Fe3Ge (space group Fm-3m); r²SCAN+SOC; magnetic moment per atom 1.8 Bohr magnetons per atom; vs experimental value: saturation moment per atom = 1.323 μB (saturation magnetisation)
W$_{3}$Ti$_{2}$C$_{2}$N$_{3}$ (space group P3m1, No. 156); PBEsol; magnetic moment per atom 0.0 Bohr magnetons per atom
layered LiCrO2 (space group R-3m); r2SCAN; magnetic moment per atom 0.8 Bohr magnetons per atom
Re$_{2}$PbO$_{6}$ (space group P-31m, No. 162); r2SCAN; magnetic moment per atom 0.4 Bohr magnetons per atom
M'-type TaGdO$_{4}$, sheared by +4.5% between the [010] and [100] axes; M06-SX; magnetic moment per atom 1.2 Bohr magnetons per atom; vs experimental value: unstrained TaGdO4 (C2/c): saturation moment per atom = 1.147 μB (powder, saturating magnetisation at 2 K and 9 T)
BiGd$_{2}$O$_{2}$ (space group I4/mmm, No. 139), uniaxially strained by +0.5% along [001]; HSE06; magnetic moment per atom 2.8 Bohr magnetons per atom
AgNi2AlO4 (space group I-42m); BEEF-vdW; magnetic moment per atom 0.5 Bohr magnetons per atom
Ca4CoCuAg2N2 (space group I4/mmm), on the lattice of Sr4CoCuAg2N2; BEEF-vdW; magnetic moment per atom 0.1 Bohr magnetons per atom
VWS4 (space group Amm2), on the lattice of NbWS4; LDA; magnetic moment per atom 0.1 Bohr magnetons per atom
NbNi2Cu (space group P4/mmm), on the lattice of NbIr2Cu; PBEsol; magnetic moment per atom 0.4 Bohr magnetons per atom
Ti3Co2Cu (space group P4/mmm), -3% biaxial strain in the (001) plane; r²SCAN+SOC; magnetic moment per atom 0.2 Bohr magnetons per atom
L12 AlFe$_{3}$; HSE06; magnetic moment per atom 2.1 Bohr magnetons per atom; vs experimental value: AlFe3 (Fm-3m): saturation moment per atom = 1.3 μB
GaCe$_{3}$O (space group Pm-3m, No. 221); PBEsol+SOC; magnetic moment per atom 0.2 Bohr magnetons per atom
AlCr (space group Pm-3m, No. 221); rSCAN (remark: not the ground state); magnetic moment per atom 1.4 Bohr magnetons per atom
NiCo$_{3}$Rh$_{2}$ (space group C2/m, No. 12), uniaxially strained by +2% along [001]; AM05; magnetic moment per atom 1.1 Bohr magnetons per atom
paramontroseite VO$_{2}$ (space group Pnma, No. 62), sheared by +3.6% between the [001] and [100] axes; LDA; magnetic moment per atom 0.3 Bohr magnetons per atom